| Formula | Symmetry | Functional | Remark | Result | measured |
|---|---|---|---|---|---|
| MnO4Pt | I4_1md, tetragonal | r2SCAN meta-GGA | - | largest atom-resolved magnetic moment 2.40 Bohr magnetons; magnetisation μ_0M 0.00 T; E(lowest non-FM order) − E(FM) -34 meV per magnetic atom | - |
| CuLa2NiO5 | C2/c, monoclinic | r2SCAN+U | - | largest atom-resolved magnetic moment 1.57 Bohr magnetons; magnetisation μ_0M 0.00 T | - |
| Cr2OSe4Si | P3m1, trigonal | r2SCAN+rVV10 | the magnetic order is undecided | largest atom-resolved magnetic moment 2.94 Bohr magnetons; magnetisation μ_0M 0.12 T; absolute spin polarisation at the Fermi level 58 %; E(lowest non-FM order) − E(FM) -3 meV per magnetic atom | - |
| Cr5Te8 | P-3m1 | r2SCAN meta-GGA | - | largest atom-resolved magnetic moment 3.36 Bohr magnetons; magnetisation μ_0M 0.50 T; absolute spin polarisation at the Fermi level 53 %; E(lowest non-FM order) − E(FM) 11.1 meV per magnetic atom | CrTe1.6 (alloy, C2/m): saturation moment per atom 0.9231 μB (saturation magnetization) |
| dhcp FeH | P63/mmc | r2SCAN meta-GGA | - | largest atom-resolved magnetic moment 2.54 Bohr magnetons; magnetisation μ_0M 2.20 T; absolute spin polarisation at the Fermi level 66 %; E(lowest non-FM order) − E(FM) 38 meV per magnetic atom | FeH (ε' (double hcp), P63/mmc): saturation moment per atom 1.1 μB (0 K, approximate, x about 1) |
| ordered NiTe0.5S0.5 | P-6m2, hexagonal | r2SCAN+rVV10 | - | largest atom-resolved magnetic moment 1.01 Bohr magnetons; magnetisation μ_0M 0.00 T; absolute spin polarisation at the Fermi level 0.00 %; E(lowest non-FM order) − E(FM) -89 meV per magnetic atom | - |
| InMnPd2 | Pmma, orthorhombic | r2SCAN meta-GGA | - | largest atom-resolved magnetic moment 4.17 Bohr magnetons; magnetisation μ_0M 0.00 T; absolute spin polarisation at the Fermi level 0.00 %; E(lowest non-FM order) − E(FM) -23.8 meV per magnetic atom | InMnPd2 (phase not stated): ordered moment 4.3 μB (for Mn, ordered, neutron diffraction) |
| CoMg2Se3 | Cmc2_1, orthorhombic | r2SCAN meta-GGA | - | largest atom-resolved magnetic moment 2.39 Bohr magnetons; magnetisation μ_0M 0.00 T; E(lowest non-FM order) − E(FM) -35 meV per magnetic atom | - |
| FTeV | Cmc2_1, orthorhombic | r2SCAN+rVV10 | - | largest atom-resolved magnetic moment 2.23 Bohr magnetons; magnetisation μ_0M 0.00 T; E(lowest non-FM order) − E(FM) -43 meV per magnetic atom | - |
| Ca3ScMoO6 | R-3c | r2SCAN meta-GGA | - | largest atom-resolved magnetic moment 1.42 Bohr magnetons; magnetisation μ_0M 0.00 T; E(lowest non-FM order) − E(FM) -78 meV per magnetic atom | - |
| FeMn9 | P4/mmm, tetragonal | r2SCAN meta-GGA | - | largest atom-resolved magnetic moment 3.84 Bohr magnetons; magnetisation μ_0M 0.47 T; absolute spin polarisation at the Fermi level 15 % | - |
| Fe8MnP | P6_3/mmc, hexagonal | r2SCAN meta-GGA | - | largest atom-resolved magnetic moment 2.85 Bohr magnetons; magnetisation μ_0M 2.31 T; absolute spin polarisation at the Fermi level 21 %; E(lowest non-FM order) − E(FM) 25 meV per magnetic atom | - |
| C3FeThY2 | P4/mmm, tetragonal | r2SCAN meta-GGA | - | largest atom-resolved magnetic moment 2.11 Bohr magnetons; magnetisation μ_0M 0.00 T; absolute spin polarisation at the Fermi level 0.00 %; E(lowest non-FM order) − E(FM) -6 meV per magnetic atom | - |
| F4InTi | C2/c, monoclinic | r2SCAN+U | the magnetic order is undecided | largest atom-resolved magnetic moment 0.72 Bohr magnetons; magnetisation μ_0M 0.13 T; E(lowest non-FM order) − E(FM) 0.0 meV per magnetic atom | - |
| MnFeGa2Rh4O12 | P1 | r2SCAN+U | the magnetic order is undecided | largest atom-resolved magnetic moment 3.91 Bohr magnetons; magnetisation μ_0M 0.06 T; E(lowest non-FM order) − E(FM) -43 meV per magnetic atom | - |
| I6NaNbV | P4_2/m, tetragonal | r2SCAN meta-GGA | - | largest atom-resolved magnetic moment 2.53 Bohr magnetons; magnetisation μ_0M 0.18 T; E(lowest non-FM order) − E(FM) 2 meV per magnetic atom | - |
| As2NiS4 | Fd-3m, cubic | r2SCAN+rVV10 | the magnetic order is undecided | largest atom-resolved magnetic moment 0.70 Bohr magnetons; magnetisation μ_0M 0.10 T; absolute spin polarisation at the Fermi level 78 %; E(lowest non-FM order) − E(FM) 2 meV per magnetic atom | - |
| Mg4VO5 | R-3m | r2SCAN+U | - | largest atom-resolved magnetic moment 2.17 Bohr magnetons; magnetisation μ_0M 0.00 T; E(lowest non-FM order) − E(FM) -284 meV per magnetic atom | - |
| CoTiW2 | Fm-3m, cubic | DFT (PBEsol) | the magnetic order is undecided | largest atom-resolved magnetic moment 1.06 Bohr magnetons; magnetisation μ_0M 0.00 T; absolute spin polarisation at the Fermi level 0.00 %; E(lowest non-FM order) − E(FM) -2 meV per magnetic atom | - |
| CuAl2O4 | I41/amd | HSE06 hybrid DFT | - | largest atom-resolved magnetic moment 0.79 Bohr magnetons; magnetisation μ_0M 0.00 T; E(lowest non-FM order) − E(FM) -2 meV per magnetic atom | - |
| Fe5N | Pbam, orthorhombic | r2SCAN meta-GGA | - | largest atom-resolved magnetic moment 3.06 Bohr magnetons; magnetisation μ_0M 2.38 T; absolute spin polarisation at the Fermi level 61 %; E(lowest non-FM order) − E(FM) 47 meV per magnetic atom | - |
| K4MgS8Ti3 | R-3m, rhombohedral | r2SCAN meta-GGA | the magnetic order is undecided | largest atom-resolved magnetic moment 0.54 Bohr magnetons; magnetisation μ_0M 0.07 T; absolute spin polarisation at the Fermi level 100 %; E(lowest non-FM order) − E(FM) 0.0 meV per magnetic atom | - |
| GeO6RuY | P312, trigonal | r2SCAN+rVV10 | - | largest atom-resolved magnetic moment 1.55 Bohr magnetons; magnetisation μ_0M 0.00 T; E(lowest non-FM order) − E(FM) -34.7 meV per magnetic atom | - |
| La2O7W2 | I4_1/a, tetragonal | r2SCAN+U | - | largest atom-resolved magnetic moment 0.99 Bohr magnetons; magnetisation μ_0M 0.31 T; E(lowest non-FM order) − E(FM) 14 meV per magnetic atom | - |
| FeMnMo | P4_122, tetragonal | r2SCAN meta-GGA | - | largest atom-resolved magnetic moment 2.84 Bohr magnetons; magnetisation μ_0M 0.68 T; absolute spin polarisation at the Fermi level 15 %; E(lowest non-FM order) − E(FM) -51 meV per magnetic atom | - |
| GaGeO6Ru | P4_2nm, tetragonal | r2SCAN meta-GGA | - | largest atom-resolved magnetic moment 1.54 Bohr magnetons; magnetisation μ_0M 0.00 T; E(lowest non-FM order) − E(FM) -24 meV per magnetic atom | - |
| Cu3S5Ti2Tl | P2_1/m, monoclinic | DFT (PBEsol) | the magnetic order is undecided | largest atom-resolved magnetic moment 0.69 Bohr magnetons; magnetisation μ_0M 0.12 T; absolute spin polarisation at the Fermi level 52 %; E(lowest non-FM order) − E(FM) 1 meV per magnetic atom | - |
| CrHfSn2 | Pbam, orthorhombic | r2SCAN meta-GGA | - | largest atom-resolved magnetic moment 3.17 Bohr magnetons; magnetisation μ_0M 0.00 T; absolute spin polarisation at the Fermi level 0.00 %; E(lowest non-FM order) − E(FM) -59 meV per magnetic atom | - |
| C3CaPd5 | P1, triclinic | r2SCAN meta-GGA | the magnetic order is undecided | largest atom-resolved magnetic moment 0.18 Bohr magnetons; magnetisation μ_0M 0.02 T; absolute spin polarisation at the Fermi level 9 %; E(lowest non-FM order) − E(FM) 0.0 meV per magnetic atom | - |
| O4Pt3 | Cmmm, orthorhombic | r2SCAN meta-GGA | - | largest atom-resolved magnetic moment 0.12 Bohr magnetons; magnetisation μ_0M 0.08 T; absolute spin polarisation at the Fermi level 17 %; E(lowest non-FM order) − E(FM) 8.4 meV per magnetic atom | - |
| MgO6Ti3 | R-3, rhombohedral | r2SCAN meta-GGA | - | largest atom-resolved magnetic moment 0.57 Bohr magnetons; magnetisation μ_0M 0.00 T; E(lowest non-FM order) − E(FM) -9 meV per magnetic atom | - |
| MnP2SZr | P2_1/m, monoclinic | r2SCAN+rVV10 | - | largest atom-resolved magnetic moment 2.91 Bohr magnetons; magnetisation μ_0M 0.00 T; absolute spin polarisation at the Fermi level 0.00 %; E(lowest non-FM order) − E(FM) -31 meV per magnetic atom | - |